{"compound": "orthorhombic ZnGeN₂", "space_group": "Pna2₁", "system": "(100) surface, 5.5-Å-thick slab", "experimental value": "bulk ZnGeN2 (Pna21): band gap = 3.2 eV (powder, diffuse reflectance at room temperature)", "method": "HSE06@PBE", "computed band gap [eV]": 2.62}
{"compound": "MgZn₂O₃", "space_group": "P3m1", "system": "(11-20) surface, 9.7-Å-thick slab", "experimental value": "MgZn2O3 (alloy, P63mc): band gap = 3.99 eV (film, optical transmission)", "method": "HSE06@PBE", "computed band gap [eV]": 3.36}
{"compound": "ordered K₂LiAs₀.₅P₀.₅", "space_group": "Amm2", "method": "HSE", "computed band gap [eV]": 1.37}
{"compound": "cristobalite-like GeSe₂", "space_group": "I-42d", "system": "(110) surface, 8.1-Å-thick slab", "experimental value": "bulk GeSe2 (amorphous): optical gap = 2.24 eV (298 K, approximate)", "method": "HSE06@PBE", "computed band gap [eV]": 2.37}
{"compound": "Cd₂HgCl₆", "space_group": "C2/m", "system": "2D form, 2-layer slab", "method": "HSE06@PBE", "computed band gap [eV]": 4.03}
{"compound": "ordered Zr₀.₅Ti₀.₅Si₂", "space_group": "F222", "system": "(110) surface, 8.6-Å-thick slab", "method": "DFT-LDA", "computed band gap [eV]": 0.00}
{"compound": "otavite (CdCO₃)", "space_group": "R-3c", "method": "mBJ", "computed band gap [eV]": 5.49}
{"compound": "cubic SrSnO₃", "space_group": "Pm-3m", "experimental value": "SrSnO3 (Pnma): band gap = 4.0 eV (approximate value)", "method": "GGA-PBE", "computed band gap [eV]": 0.49}
{"compound": "ordered Cs₀.₇₅Rb₀.₂₅Br₀.₅I₀.₅", "space_group": "R-3m", "method": "PBEsol0", "computed band gap [eV]": 5.52}
{"compound": "PbSO₃", "space_group": "P2₁/m", "method": "r²SCAN", "computed band gap [eV]": 3.74}
{"compound": "In2NP", "system": "(100) film, about 8 Å thick (on the ordered crystal's own axes), with As for the outermost P", "method": "HSEsol", "computed band gap [eV]": 1.59}
{"compound": "columbite TiO₂", "experimental value": "TiO2 (Pbcn): band gap = 3.18 eV (powder, nanostructure, valence-loss EELS and UV-VIS diffuse reflectance)", "method": "DFT-LDA", "computed band gap [eV]": 2.62}